Calculated properties

## antifluorite Na2Se, on the r2SCAN+rVV10 structure
LC-ωPBE results
theoretical direct gap Eg^dir: 7.63 eV

## GdPd3 in Pm-3m
vdW-DF3-opt2 results
remark: in its own antiferromagnetic order
total magnetic moment per atom: 0.0 μB per atom
experimental value: saturation moment per atom 1.75 μB (cubic AuCu3 type, 1.8 K, isothermal magnetisation)

## AuIn2 in Fm-3m
revTPSS results
cell length a: 6.522 Å
experimental value: a = 6.502 Å (diffraction)

## cotunnite-type SnCl2 in Pnma
SCAN results
theoretical Eg: 3.4 eV
experimental value: band gap 3.9 eV (300 K, diffuse reflectance)

## Ba2YCu4O8 in Cmmm
r2SCAN+rVV10 results
B0: 126 GPa
experimental value: bulk modulus 112 GPa (powder, fitted with B' = 8, high-pressure X-ray diffraction)

## B1 Li1 O2 in P21/c, monoclinic
optB86b-vdW results
average volume per atom: 9 Å^3/atom
experimental value: volume 9.26 Å³/atom (diffraction)

## Cs2Ag2TiS4 in P42/mcm, on the r2SCAN+rVV10 structure
G0W0@r2SCAN, plus r2SCAN's shift by spin-orbit coupling results
theoretical Eg: 2.9 eV
experimental value: band gap 2.44 eV (optical absorption)

## tremolite (Ca2Mg5Si8O22(OH)2)
LDA results
electronic part of the relative permittivity (εel): 2.82

## CrB-type ScSi in Cmcm, orthorhombic
r2SCAN results
average volume per atom: 18 Å^3/atom

## FeSi-type OsSi, on the r2SCAN structure
G0W0@r2SCAN results
theoretical direct gap Eg^dir: 0.99 eV
experimental value: band gap 0.34 eV (direct)

## calcite CaCO3 in R-3c
PBE+D3 results
cell length a: 5.023 Å
lattice constant c: 16.965 Å
experimental value: a = 4.98, c = 17.009 Å (calcite, natural white calcite, minor impurities)

## Heusler Pd2TiSn
LAK results
formation energy per atom: -0.4 eV per atom

## zinc-blende BP
r2SCAN-L results
transverse optical phonon frequency at the Γ point: 802 1/cm
experimental value: zone-centre TO phonon 823 cm⁻¹ (sphalerite)

## corundum-type Mg4Ta2O9 in P-3c1
AM05 results
cell length a: 5.171 Å
lattice constant c: 14.048 Å
experimental value: a = 5.17, c = 14.143 Å (Nb2Mn4O9 type)

## NaI in Fm-3m
r2SCAN0 results
θ_Debye: 169 K
experimental value: Debye temperature 164 K (cubic, single crystal)

## cotunnite (PbCl2) in Pnma
r2SCAN+D3 results
formation energy per atom: -1.5 eV per atom
experimental value: formation enthalpy -359.6 kJ/mol (PbCl2 structure)